DFT results

tetragonal Zr2TaCu3 (space group P4/mmm, #123) by DFT (PBEsol) → volume 16.0 Å³ per atom
tetragonal Fe7Pt3PdNi3 (space group P4mm, #99) by DFT (PBEsol) → volume 12.3 Å³ per atom
triclinic C9H7N5 (space group P-1, #2), at 1.5 GPa by HSE06+D3 → volume 9.4 Å³ per atom [observed: C9H7N5 (P-1) at ambient pressure: volume = 10.68 Å³/atom (293 K, diffraction)]
Rh3Cu2 (space group R-3m) by DFT (PBEsol) → volume 12.8 Å³ per atom
tetragonal MgCd2Sn3O6 (space group P4mm, #99) by rev-vdW-DF2 → volume 17.2 Å³ per atom
monoclinic Na6Si2O7 (space group P2/c, #13), +1% biaxial strain in the (001) plane by DFT (PBEsol) → volume 13.3 Å³ per atom
In2AlP2As (space group Cm) by hybrid DFT (HSE06) → volume 24.5 Å³ per atom
cubic Pt7Al (space group Fm-3m, #225), at 6 GPa by DFT (PBEsol) → volume 14.5 Å³ per atom
W2Sn3Se10 (space group C2/m) by rev-vdW-DF2 → volume 24.3 Å³ per atom
Sc4AsTe4 (space group C2/m) by DFT (LDA) → volume 24.7 Å³ per atom
Mg5SSeTe3 (space group R3m), -2.4% uniaxial strain along [1-100] by MACE-MPA-0+D3(BJ) (machine-learned potential) → volume 29.2 Å³ per atom
orthorhombic Cs2GeClBr3 (space group Immm, #71) by PET-OMAD-S (machine-learned potential) → volume 36.0 Å³ per atom
monoclinic ZrNbPd2Si4 (space group Pm, #6) by PET-OMAD-S (machine-learned potential) → volume 15.3 Å³ per atom
cubic Co2GaGe (space group Fm-3m, #225) by BEEF-vdW → volume 12.3 Å³ per atom
triclinic Ti3Au3Zn3Al2Ga (space group P-1, #2), P-1 order with 67% unlike pairs by PET-OMAD-S (machine-learned potential) → volume 15.3 Å³ per atom
monoclinic C2H6Zn (space group P21/c, #14) by PET-OMat-S+D3(BJ) (machine-learned potential) → volume 9.7 Å³ per atom
Fe7Ni (space group Pmmm) by MACE-MPA-0 (machine-learned potential) → volume 11.8 Å³ per atom
tetragonal Ti5CuNi2 (space group I4/mmm, #139) by DFT (r2SCAN) → volume 14.3 Å³ per atom
C4H6N4O3S2 (space group P-1), -1% biaxial strain in the (100) plane by PET-MAD-S 1.6+D3(BJ) (machine-learned potential) → volume 10.5 Å³ per atom [observed: unstrained C4H6N4O3S2 (P-1): volume = 10.81 Å³/atom (100 K, diffraction)]
Al2In6P2Sb5As (space group Cm) by DFT (PBEsol) → volume 29.9 Å³ per atom
HgGa4P4Te (space group R3m) by hybrid DFT (HSE06) → volume 22.7 Å³ per atom
SnMg5Se4Te2 (space group P3m1) by DFT (PBEsol) → volume 30.1 Å³ per atom
cubic Li2ZnTi3O8 (space group P213, #198), +1.6% biaxial strain in the (001) plane by PET-MAD-S 1.6 (machine-learned potential) → volume 10.5 Å³ per atom
hexagonal Co12Cu3Pd (space group P-6m2, #187) by MACE-MPA-0 (machine-learned potential) → volume 11.4 Å³ per atom
FePtPd14 (space group Amm2) by DFT (r2SCAN) → volume 14.9 Å³ per atom
rhombohedral Zr5Zn2C3 (space group R-3m, #166) by DFT (PBEsol) → volume 15.9 Å³ per atom
tetragonal AuAg2In2 (space group I4mm, #107) by DFT (PBEsol) → volume 19.3 Å³ per atom
Sc5Sb4S (space group Immm) by PET-MAD-S 1.6 (machine-learned potential) → volume 24.0 Å³ per atom
rhombohedral Li2TaBiSe6 (space group R-3, #148) by PET-OMat-S (machine-learned potential) → volume 24.0 Å³ per atom
tetragonal ordered ZrPdCuGa0.5Al0.25In0.25 (space group I-42m, #121) by SOGGA11 → volume 16.8 Å³ per atom
BaSr2CaMg4Co4Sn8 (space group I4/mmm) by DFT (PBEsol) → volume 23.5 Å³ per atom
monoclinic C6H9BF3NO (space group P21/c, #14) by SevenNet-l3i5+D3(BJ) (machine-learned potential) → volume 8.8 Å³ per atom [observed: volume = 9.22 Å³/atom (98 K, diffraction)]